Computed values

Mg<sub>5</sub>S<sub>4</sub>Te [I-4m2], (001) in-plane biaxial strain of +1% by DFT (r2SCAN) -> average volume per atom 25 Å³ per atom
HfNi<sub>2</sub>Ga [Fm-3m] by DFT (LDA) -> average volume per atom 13 Å³ per atom; vs expt.: volume = 13.81 Å³/atom (diffraction)
YAs<sub>2</sub>P [Pm] by hybrid DFT (HSE06) (remark: doubtful) -> calculated bandgap 0.3 eV
Mg6CuZn [I4/mmm] by BLYP -> electronic DOS in a window of about ±0.2 eV centered on the Fermi energy 0.389 states/eV per atom
Mg<sub>4</sub>ZnCd<sub>3</sub>Ga<sub>4</sub> [P-43m] by DFT (r2SCAN) (remark: without LO-TO splitting) -> maximum zone-center phonon frequency (no LO-TO splitting) 242 cm⁻¹
Nb<sub>2</sub>Ti<sub>2</sub>CN<sub>3</sub> [Pm] by DFT (r2SCAN) -> crystallographic density D<sub>x</sub> 6.630 g/cm3, nearest-neighbor distance averaged over all atoms 2.178 Å, lattice parameter a 5.548 Å, b-axis length 2.960 Å, cell length c 5.809 Å, conventional unit-cell parameter β 118.2 °
W2HfSi2C5 [P3m1] by SCAN+rVV10 -> electronic DOS in a window of about ±0.2 eV centered on the Fermi energy 0.492 states/eV per atom
Al4N2PSb [Pm], +1.5% uniaxial strain along [001] by HSE12 -> electronic DOS in a window of about ±0.2 eV centered on the Fermi energy 0.093 states/eV per atom
NiCu<sub>2</sub>Al [P4/mmm] by hybrid DFT (HSE06) -> formation energy -0.3 eV atom⁻¹
YbRu<sub>2</sub>P<sub>2</sub> [I4/mmm] by HISS -> calculated bandgap 0.0 eV
Si<sub>2</sub>GeSn [Fmm2], +0.5% uniaxial deformation along [001] by hybrid DFT (HSE06) -> average volume per atom 25 Å³ per atom
NiCu [Pm-3m] by PBEsol+DMFT -> long-time d-shell moment in the paramagnet (maximum over sites) 0.270 μB, largest equal-time local magnetic moment of any d shell 0.991 μB, mass enhancement factor 2.072